Calculated properties

FeK3O4 (Pnma); r2SCAN+U; formation energy: -1.53 eV per atom
Au4Pd4Sb (I4/mmm); PBEsol; formation energy: -0.18 eV per atom
Bi4TaO16As3 (P-4); r2SCAN+rVV10; formation energy: -1.72 eV per atom
Mo3W9Gd8O48 (R3); HSE06; formation energy: -2.64 eV per atom
Pb2Ag2Te2Se (R-3m); r2SCAN+rVV10; formation energy: -0.34 eV per atom
HfCuTlSe3 (Cmcm); r²SCAN; formation energy: -1.00 eV per atom
AuLuSi (F-43m); r²SCAN; formation energy: -0.72 eV per atom
ScCo (Pm-3m); r²SCAN; formation energy: -0.29 eV per atom
In4Se2S3 (C2/m); r2SCAN+rVV10; formation energy: -0.66 eV per atom
BeCd2HgTe4 (Pmn2_1); r2SCAN+rVV10; formation energy: -0.40 eV per atom
CdInGaSnN4 (Pc); r2SCAN+rVV10; formation energy: -0.17 eV per atom
MoS3 (Ama2); r2SCAN+rVV10; formation energy: -0.25 eV per atom [measured: MoS3 (phase not stated): formation enthalpy -61.2 kcal/mol (298 K)]
SrB2O4 (P6_3/mcm); r2SCAN+rVV10; formation energy: -2.78 eV per atom
MgNb2O4 (Pnnm); r2SCAN+rVV10; formation energy: -2.80 eV per atom
AuPt2Ba2 (Immm); r²SCAN; formation energy: -0.83 eV per atom
MgTe (F-43m); r²SCAN; formation energy: -1.06 eV per atom [measured: MgTe (P63mc): formation enthalpy -208 kJ/mol, or -1.08 eV/atom (powder, tabulated experimental enthalpy)]